HfZr₂SiO₈ (P4̄m2, #115) | DFT (PBE) | frequency of the lowest Γ-point optical mode (negative values denote imaginary frequencies): -227.3 cm^-1 | mean clamped-ion dielectric constant: 5.375 | directionally averaged long-wavelength refractive index: 2.318
Ru₂Co₃Cu₅ (P6̄m2, #187) | PET-OMat-S (machine-learned potential) | frequency of the lowest Γ-point optical mode (negative values denote imaginary frequencies): 39.11 cm^-1
ceria (CeO₂) (Fm3̄m, #225), under uniaxial strain of +4.5% in the [111] direction, other dimensions fixed | DFT (PBE) | frequency of the lowest Γ-point optical mode (negative values denote imaginary frequencies): 211.4 cm^-1 | mean clamped-ion dielectric constant: 8.124 | directionally averaged long-wavelength refractive index: 2.850; vs lab value: unstrained CeO2 (Fm-3m): electronic permittivity = 5.31 (single crystal, transmissivity and reflectivity); unstrained CeO2 (cubic, Fm-3m): refractive index = 2.2 (at 5000 nm)
ordered W₀.₂₅Mo₀.₇₅S₂ (Cm, #8) | GFN1-xTB (tight binding) (remark: doubtful: it relaxed to a cell whose proportions differ from the given one's by over 8%) | frequency of the lowest Γ-point optical mode (negative values denote imaginary frequencies): 25.62 cm^-1
TiTaC (P3m1, #156) | SevenNet-l3i5 (machine-learned potential) | frequency of the lowest Γ-point optical mode (negative values denote imaginary frequencies): 182.6 cm^-1
Ga₃Al₃As₅Sb (P3m1, #156), under biaxial strain of +1% in the (0001) plane | PET-OMat-S (machine-learned potential) | frequency of the lowest Γ-point optical mode (negative values denote imaginary frequencies): 37.61 cm^-1
Sc₂GaN₃ (I4/mmm, #139), -1.2% [001] uniaxial strain | DFT (PBEsol) | frequency of the lowest Γ-point optical mode (negative values denote imaginary frequencies): 16.23 cm^-1
Fe₂Co₃Cu₃ (P4mm, #99) | SevenNet-0 (machine-learned potential) | frequency of the lowest Γ-point optical mode (negative values denote imaginary frequencies): 107.3 cm^-1